compound, symmetry, system, functional, remark, result, observed
Au5Ag6In3, P3m1, -2.25% biaxial strain in the (0001) plane, GGA-PBEsol, doubtful, density of states N(E) averaged over approximately EF ± 0.4 eV 0.267 states/eV per atom; energy relative to the unstrained structure 8.926 meV per atom, -
ordered Ge1.5Si1.5N4, "R3, No. 146", on the lattice of Zr3Si3N8, GGA-PBEsol, doubtful, "relative permittivity εr (electronic contribution, averaged over directions) 7.500; directionally averaged long-wavelength refractive index 2.739", -
ordered RuGe0.25Si0.75, "R3, No. 146", -, PET-OMat-S (machine-learned potential), without LO-TO splitting, highest-frequency Γ mode without LO–TO splitting 420 cm-1, -
AgCuAu2Sn2, "Cmcm, No. 63", -, GGA-PBEsol, -, formation energy per atom -0.1 eV/atom, -
SnGe2SiO8, "C2, No. 5", +1.5% biaxial strain in the (100) plane, r²SCAN, -, calculated minimum direct band gap 3.597 eV, -
SrCd3F8, "Pm-3m, No. 221", -, GGA-PBEsol, -, V/N 14 Å3/atom, -
PtNi3Ge4, Pmc21, -, GGA-PBEsol, doubtful: it includes the strain energy of another functional's geometry, formation energy per atom -0.4 eV/atom, -
Hf2WMoN4, "C2/m, No. 12", +2.4% uniaxial strain along [010], PET-OMat-S (machine-learned potential), -, V/N 11 Å3/atom, -
hexagonal-diamond Ge, "P63/mmc, No. 194", -1.2% biaxial strain in the (0001) plane, GGA-PBEsol, -, a-axis lattice constant 3.958 Å; unit-cell parameter c 6.636 Å; ρ_calc 5.359 g/cm³; mean nearest-neighbour distance 2.438 Å; shortest Ge–X distance (X in the first shell) 2.438 Å; distance from germanium to the furthest atom in its first coordination sphere 2.468 Å, "Ge (P63/mmc): a = 3.986, c = 6.577 Å (nanostructure, synchrotron X-ray diffraction); unstrained Ge (Fd-3m): density = 5.33 g/cm³ (300 K)"
Pt2Al9, "P21/c, No. 14", +1.5% biaxial strain in the (001) plane, PET-OMat-S (machine-learned potential), -, V/N 17 Å3/atom, -
Rb2SnF6, "P-3m1, No. 164", on the lattice of Rb2GeF6, HSE06@PBE, -, calculated minimum direct band gap 7.628 eV, -
HfCrTiN3, P3m1, -, GGA-PBEsol, not the ground state, formation energy per atom -1.5 eV/atom, -
SnMoS3Se, "P3m1, No. 156", -, vdW-DF, -, V/N 24 Å3/atom, -
NiPO4, P3121, -, GGA-PBEsol, -, total magnetic moment per atom 0.5 Bohr magnetons per atom, -
ZrNbF6, "Fm-3m, No. 225", -, GGA-PBE, -, formation energy per atom -3.0 eV/atom, -
CuZrMoO6, "P42nm, No. 102", -, GGA-PBEsol, -, formation energy per atom -2.1 eV/atom, -